Computed values

Task: estimate the r2SCAN+D3(BJ) result for a Br dopant on a Se site (site 1 of 4) in HfSeTe [P3m1, No. 156] (substitution level 1/16).
Answer: lattice constant a 3.854 Å, lattice constant c 26.10 Å, mean distance from the doped site to its 3 nearest neighbours 2.831 Å and change in volume per atom 0.081 %

Task: estimate the r²SCAN result for Nb3AlC [Cmcm, No. 63].
Answer: lattice constant a 3.245 Å, lattice constant b 10.88 Å and lattice constant c 8.523 Å

Task: estimate the r²SCAN result for La3Co2In4 [P3].
Answer: lattice constant a 7.962 Å and lattice constant c 3.922 Å

Q: What does r²SCAN give for a Br dopant on a Se site in Hf4AlC2Se [P-6m2, No. 187] (substitution level 1/4)?
A: The lattice constant a is 3.347 Å, the lattice constant c is 13.41 Å, the mean distance from the doped site to its 6 nearest neighbours is 2.801 Å and the change in volume per atom is 0.268 %.

Q: What does r²SCAN give for a Zn dopant on an Al site (site 1 of 2) in Ga2Al3N5 [I4/mmm, No. 139] (substitution level 1/15)?
A: The lattice constant a is 2.918 Å, the lattice constant c is 20.63 Å, the mean distance from the doped site to its 6 nearest neighbours is 2.138 Å and the change in volume per atom is 0.763 %.

Q: What does r²SCAN give for a Br dopant on an I site in Cd2P3I [C2/c, No. 15] (substitution level 1/6)?
A: The lattice constant a is 8.287 Å, the lattice constant b is 9.322 Å, the lattice constant c is 7.579 Å, the mean distance from the doped site to its 4 nearest neighbours is 3.058 Å and the change in volume per atom is -0.759 %.

Task: estimate the r²SCAN result for Ca2Cu3ZnGe4 [P-4m2, No. 115].
Answer: lattice constant a 4.110 Å and lattice constant c 10.41 Å

Q: What does r²SCAN give for Nb substituting for Cu (site 2 of 2) in Cu3AsSe4 [I-42m] (1 in 15)?
A: The lattice constant a is 5.593 Å, the lattice constant c is 11.29 Å, the mean distance from the doped site to its 4 nearest neighbours is 2.418 Å and the change in volume per atom is 3.060 %.

Task: estimate the r²SCAN result for a Si dopant on a Bi site in FeBi2O6 [P4_2/mnm, No. 136] (substitution level 1/8).
Answer: lattice constant a 4.860 Å, lattice constant c 9.625 Å, mean distance from the doped site to its 6 nearest neighbours 1.923 Å and change in volume per atom -3.146 %

Q: What does r²SCAN give for RhCu2Al3 [P-3m1, No. 164]?
A: The lattice constant a is 4.184 Å, the lattice constant c is 5.159 Å, the density is 6.600 g/cm³, the mean distance to the nearest neighbour is 2.549 Å and the shortest distance between two atoms is 2.535 Å.

Q: What does PBEsol give for orthorhombic LaGaO3 [Pnma, No. 62]?
A: The lattice constant a is 5.497 Å, the lattice constant b is 7.767 Å and the lattice constant c is 5.500 Å.
Experiment gives LaGaO3 (Pnma) a = 3.875 Å (perovskite, on the paper's own axes).

Task: estimate the r²SCAN result for V [Im-3m].
Answer: lattice constant a 2.982 Å
Experiment gives it a = 3.024 Å (bcc).

Q: What does r²SCAN give for TiV2MoSi2 [Pm, No. 6]?
A: The lattice constant a is 4.249 Å, the lattice constant b is 3.280 Å, the lattice constant c is 6.330 Å, the density is 6.026 g/cm³, the mean distance to the nearest neighbour is 2.504 Å and the mean distance from Mo to its 14 nearest neighbours is 2.822 Å.

Task: estimate the r²SCAN result for Ti4MoAl3 [P4/mmm].
Answer: lattice constant a 4.336 Å and lattice constant c 6.785 Å

Q: What does r²SCAN give for Y3BiO7 [Cmcm, No. 63]?
A: The lattice constant a is 7.524 Å, the lattice constant b is 10.65 Å and the lattice constant c is 7.611 Å.

Q: What does r²SCAN give for Mo substituting for Ti (14-fold site) in Ti10Sn7 [P-31m] (1 in 20)?
A: The lattice constant a is 8.182 Å, the lattice constant c is 5.568 Å, the mean distance from the doped site to its 14 nearest neighbours is 3.040 Å and the change in volume per atom is -0.579 %.

Task: estimate the r²SCAN result for As substituting for Al in gamma-TiAl [P4/mmm] (4.17% As).
Answer: lattice constant a 2.811 Å, lattice constant c 4.050 Å, mean distance from the doped site to its 12 nearest neighbours 2.833 Å and change in volume per atom -0.309 %

Task: estimate the PBEsol result for a film with its surfaces parallel to the (001) planes of RhSb (around 10 Å in thickness).
Answer: lattice constant a 3.884 Å, lattice constant b 5.952 Å, mean distance to the nearest neighbour 2.588 Å and height between the outermost atoms 8.450 Å

Task: estimate the r2SCAN+D3(BJ) result for an In dopant on a Zr site in Zr3TiSe8 [R-3m, No. 166] (substitution level 1/6).
Answer: lattice constant a 7.454 Å, lattice constant c 18.84 Å, mean distance from the doped site to its 6 nearest neighbours 2.737 Å and change in volume per atom -0.381 %

Q: What does r²SCAN give for TaTi15N8 [Imm2]?
A: The lattice constant a is 6.985 Å, the lattice constant b is 12.11 Å and the lattice constant c is 7.009 Å.

Q: What does r²SCAN give for Ti2VC3 [I4/mmm, No. 139]?
A: The lattice constant a is 3.020 Å, the lattice constant c is 12.76 Å, the density is 5.215 g/cm³, the mean distance to the nearest neighbour is 2.099 Å and the shortest distance between two atoms is 2.084 Å.

Task: estimate the r²SCAN result for SrIrIn2 [Cmcm, No. 63].
Answer: lattice constant a 4.375 Å, lattice constant b 11.07 Å, lattice constant c 8.011 Å, density 8.719 g/cm³, mean distance to the nearest neighbour 2.856 Å and shortest distance between two atoms 2.780 Å
In the lab, it shows a = 4.348, b = 11.026, c = 7.986 Å (powder, X-ray diffraction, on the paper's own axes).

Q: What does PBEsol give for an Al dopant on a Hg site (next to 4 Te) in Hg2ZnSTe2 [P3m1, No. 156] (substitution level 1/8)?
A: The lattice constant a is 4.352 Å, the lattice constant c is 10.60 Å, the mean distance from the doped site to its 4 nearest neighbours is 2.642 Å and the change in volume per atom is -0.540 %.

Q: What does r²SCAN give for Ti4SnTe8 [R-3m, No. 166]?
A: The lattice constant a is 7.692 Å and the lattice constant c is 22.89 Å.